Calculated properties

Crystal  Symmetry  Case  observed  Functional  Remark  Result
MgRhP2  R3m  -  -  SCAN  -  density of states N(E) averaged over approximately EF ± 0.2 eV 0.501 states/eV per atom; average band velocity magnitude at EF 4.951 10⁵ m/s
In2BAsSb2  P3m1  -  -  DFT (PBE)  doubtful  Hill Young's modulus EH 38.01 GPa; Poisson's ratio (Hill) 0.370; Vickers hardness predicted by an empirical model 2.094 GPa; longitudinal wave velocity of the polycrystalline aggregate 3.521 km s⁻¹; transverse acoustic velocity vT in polycrystalline form 1.597 km s⁻¹; Debye temperature (elastic) 175.6 K
Cd₃Cu₃P₄  P-42m  under an applied pressure of 6 GPa  -  DFT (PBE)  -  atomic volume 18.4 Å³/atom
PbRu₃O₈  C2/m  uniaxial strain ε = -1% along [001]  -  WC  -  density of states N(E) averaged over approximately EF ± 0.4 eV 0.590 states/eV per atom
ordered Ge₁.₅Si₁.₅N₄  R3  (0001)-plane biaxial strain: -0.8%  -  HSE06@PBE  -  computed energy band gap 4.83 eV
SbP₄TaO₁₀  Pc  -  -  DFT (PBE)  -  smallest first-neighbour distance of oxygen 1.581 Å; longest O–neighbour distance in the first coordination sphere 2.064 Å
Ta₃AlC₂ MAX phase  -  (0001)-plane biaxial strain: +3.6%  unstrained Ta3AlC2 (P63/mmc): volume = 13.18 Å³/atom (293 K, diffraction)  RPBE  -  atomic volume 14.1 Å³/atom
TaSi4C5  P3m1  -  -  PET-OMat-S (machine-learned potential)  -  lowest optical-branch frequency at the BZ center (negative for an imaginary mode) 78.63 cm-1
Rb₄SeS₄  P-43m  sheared by +3% between the [110] and [001] axes  -  HSE06@PBE  -  computed Eg (direct) 1.869 eV
AuBiTe₂  P3m1  -  -  PET-OMat-S (machine-learned potential)  -  atomic volume 37.9 Å³/atom
YbGeP2  P3m1  at 1 GPa  -  DFT (PBEsol)  -  lattice parameter along the a axis 4.347 Å; c-axis length 5.568 Å; ρ_calc 5.606 g/cm^3; mean nearest-neighbour distance 2.492 Å; smallest first-neighbour distance of phosphorus 2.344 Å; longest P–neighbour distance in the first coordination sphere 2.840 Å
Bi₂O₂Se  I4/mmm  -  -  HSE06 hybrid DFT  -  computed energy band gap 0.99 eV
NbMoN₂  P-6m2  sheared by +4.5% between the [0001] and [1-100] axes  -  r2SCAN meta-GGA  -  density of states N(E) averaged over approximately EF ± 0.2 eV 0.397 states/eV per atom; strain energy Es 17.35 meV per atom; shear stress τ 11.85 GPa
NbMoNi₆  P-6m2  -  -  SevenNet-0 (machine-learned potential)  -  atomic volume 12.1 Å³/atom
ZrTiO4  P-4m2  at 20 GPa  ZrTiO4 (alloy, Pbcn) at ambient pressure: band gap = 3.65 eV (diffuse reflectance at room temperature)  TPSS  -  computed Eg (direct) 2.564 eV
PbSnAs2  R3m  -  -  PBE+D3(BJ)  -  atomic volume 33.6 Å³/atom